First-principles data

In₃ScCd₂O₈ [No. 166]
functional: GGA-PBEsol
static dielectric constant: 12.5

Bi₄O₇ [No. 2]
functional: GGA-PBEsol
remark: doubtful
static dielectric constant: 38.2

V₂ZnO₆ [No. 5]
functional: GGA-PBEsol
static dielectric constant: 12.3
experiment: V2ZnO6 (C2/m): static permittivity 14.6 (polycrystal, microwave dielectric measurement)

rock salt AlN, biaxially strained by -2.4% in the (001) plane
functional: GGA-PBEsol
static dielectric constant: 18.4
experiment: unstrained AlN (wurtzite, P63mc): static permittivity 9 (at 1 MHz)

Li₃PSSe₃ [No. 8]
functional: GGA-PBEsol
static dielectric constant: 8.1

MgPo [No. 216]
functional: DFT-LDA
remark: doubtful
static dielectric constant: 9.4

B-Ta₂O₅
functional: r²SCAN
static dielectric constant: 32.1
experiment: Ta2O5 (phase not stated): static permittivity 24 (approximate value)

Ca6Al3GaAs8 [P1]
functional: GGA-PBEsol
remark: doubtful
static dielectric constant: 20.0

Na₅KO₂S [No. 8]
functional: r²SCAN
static dielectric constant: 6.9

LuYBa₂O₅ [No. 1]
functional: GGA-PBEsol
static dielectric constant: 17.7

Na2HfZr3N6 [Cm]
functional: GGA-PBEsol
static dielectric constant: 34.6

CuK₅SbAs [No. 160]
functional: GGA-PBEsol
remark: doubtful
static dielectric constant: 15.5